Simulation summary

Within PBEsol, cubic PuIn3 [Pm-3m, No. 221] is found to have a heat of formation of -0.38 eV per atom.
hexagonal LiAgSi2 [P-6m2, No. 187] was studied in r2SCAN, where its heat of formation equals 0.64 eV per atom.
Within PET-OMat-S (machine-learned potential), tetragonal Sc3Ni2Al [P4/mmm, No. 123] is found to have a heat of formation of -0.49 eV per atom.
Within SevenNet-l3i5 (machine-learned potential), LaGa2 [Fd-3m] is found to have a heat of formation of -0.62 eV per atom. Experiment gives LaGa2 (P6/mmm) a formation enthalpy of -207.6 kJ/mol (298 K, direct synthesis calorimetry).
Hg3Zn3Se4Te2 [P3m1] was studied in PET-OMAD-S (machine-learned potential), where its heat of formation equals -0.35 eV per atom.
Within SCAN+rVV10, rhombohedral SnSTe [R-3m, No. 166] is found to have a heat of formation of -0.18 eV per atom.
CdZn2Se2Te [P3m1] was studied in r2SCAN, where its heat of formation equals -0.68 eV per atom.
orthorhombic UCo2Ni2In [Imm2, No. 44] was studied in BEEF-vdW (remark: doubtful: it includes the strain energy of another functional's geometry), where its heat of formation equals -0.12 eV per atom.
Cs2InH5 [P4/mmm] was studied in vdW-DF3-opt1, where its heat of formation equals -0.17 eV per atom.
Within mBEEF, hexagonal MoNi3Co2 [P-6m2, No. 187] is found to have a heat of formation of 0.13 eV per atom.
rhombohedral BeHg4S5 [R3m, No. 160] was studied in r2SCAN, where its heat of formation equals -0.30 eV per atom.
Within WC, trigonal SrHfN2O8 [P-3, No. 147] (remark: doubtful: it includes the strain energy of another functional's geometry) is found to have a heat of formation of -1.40 eV per atom.
Within PET-OMat-S (machine-learned potential), monoclinic La8P2Te4SeS [C2/m, No. 12] is found to have a heat of formation of -1.76 eV per atom.
Within PBEsol, tetragonal KNaSe [P4/nmm, No. 129] is found to have a heat of formation of -1.09 eV per atom.
Within PBEsol, monoclinic In3Al2P3As2 [Cm, No. 8] is found to have a heat of formation of -0.32 eV per atom.
trigonal Al2MoO6 [P-31m, No. 162] was studied in HSE06, where its heat of formation equals -2.53 eV per atom.